Computed values

Au2PdIn (P4/mmm), -1% biaxial strain in the (001) plane by DFT (PBEsol) => atomic volume 17 Å³ per atom
double perovskite Ba2LuNbO6 by PET-OMat-S (machine-learned potential) => atomic volume 15 Å³ per atom
TiCrC2 (R-3m), -0.8% (0001) biaxial strain by DFT (PBEsol) => atomic volume 9 Å³ per atom
CsCu2Br3 (Cmcm) by DFT (PBE) => atomic volume 33 Å³ per atom [experimental value: volume = 29.52 Å³/atom (diffraction)]
Nb3VC2N2 (Cm) by PET-OMat-S (machine-learned potential) => atomic volume 11 Å³ per atom
ReSSe (P-6m2) by PBE+D3(BJ) => atomic volume 18 Å³ per atom
Zr3GeO8 (P-4m2) by rigid-ion Morse (force field) (remark: doubtful) => atomic volume 11 Å³ per atom [experimental value: Zr3GeO8 (I-42m): volume = 10.91 Å³/atom (diffraction)]
TiMoN2 (P-6m2) by DFT (PBEsol) => atomic volume 10 Å³ per atom